DFT results

crystal	space group	case	method	remark	calculated energy band gap [eV]	measured
hexagonal InS	P6_3/mmc, #194	two-dimensional (2D) nanosheet, 1 layer	HSE06@PBE	-	2.67	bulk InS (Pnnm): band gap = 1.9 eV (single crystal, 300 K, optical measurements)
MgO(0 0 1) surface	-	4.3 Å film	vdW-DF	-	3.50	bulk MgO (magnesia, Fm-3m): band gap = 7.8 eV
monoclinic SnGeSb4Se4Te4	Cm, #8	two-dimensional (2D) nanosheet, 1 layer	rVV10	doubtful: the gap is so narrow that the bands may be crossed or inverted	0.09	-
trigonal WSeTe	P-3m1, #164	two-dimensional (2D) nanosheet, 3 layers	HSE06@PBE	-	1.19	-
rutile HfO2	-	-	PBE0	-	6.27	HfO2 (phase not stated): band gap = 5.8 eV (approximate)
AlPS4	I-4	(100) surface, 8.3 Å film	HSEsol	-	3.03	-
orthorhombic SiO2	C222_1, #20	-	HSEsol	-	7.49	SiO2 (phase not stated): band gap = 9.0 eV (indirect)
rhombohedral Lu2AlGaO6	R3, #146	-	PBE0	-	6.53	-